DFT results

Crystal; Symmetry; Case; experiment; Theory; Remark; Average volume per atom [Å³/atom]
ordered Mg0.5Hg0.5Te; #156; -; -; B1WC; -; 33.6
Br6 Mg2 Sr1; #189; -; -; r²SCAN; -; 27.4
Pt1 S4 Sn1; #12; -; -; rVV10; doubtful: it relaxed to a cell whose proportions differ from the given one's by over 8%; 21.6
Al1 Ba1 Ga1 Se4; #125; -; -; r2SCAN+D3(BJ)-ATM+SOC; -; 28.7
Al2 Co1 Y1; #63; -; -; HISS; -; 17.4
Tl2SnPbSe3; Cm; -; -; HSE; -; 31.4
YCu4Al; F-43m; -; -; GGA-PBEsol; -; 14.4
CaO2; Pa-3; -; -; PET-OMat-S (machine-learned potential); -; 13.6
Cu1 Pt4; #87; -; -; r²SCAN; -; 14.6
ordered GaP0.4Sb0.6; #119; -; -; r²SCAN; -; 25.2
Hf3 S8 W1; #187; -; -; DFT-LDA; -; 19.8
ordered ZnS0.75Te0.25; #38; -; -; GGA-PBEsol; -; 21.3
Ag2 Br6 Te1; #148; -; -; DFT-LDA; -; 27.1
Al2 Ni1 Rh1; #156; -; -; SevenNet-l3i5 (machine-learned potential); -; 14.4
Sn2Si3C4Ge; R3m; -; -; HSE; -; 14.4
Ge2 Nb1; #70; -; -; rev-vdW-DF2; -; 16.6
Pb7 S2 Se2 Te3; #12; -; -; optB88-vdW; -; 32.5
elpasolite Cs2KScCl6; Fm-3m; -; -; MACE-MPA-0 (machine-learned potential); -; 34.0
Nb1 Ru1 V1 W1; #216; -; -; GGA-PBEsol; -; 14.8
Au1 C1 Fe1 Sc2; #123; P = 4 GPa; -; HSE; -; 14.7
rock-salt TaC; -; -1.5% uniaxial strain parallel to [111]; unstrained TaC (Fm-3m): volume 11.04 Å³/atom (diffraction); N12; -; 10.7
Ag3 Au3 Ca2 Ga4; #44; -; -; HSE; -; 19.8
half-Heusler TiPtGe; -; -; -; GGA-PBEsol; -; 17.3
Ba1 Li2 Mg2 Si2; #166; -; volume 22.52 Å³/atom (293 K, diffraction); GGA-PBEsol; -; 21.9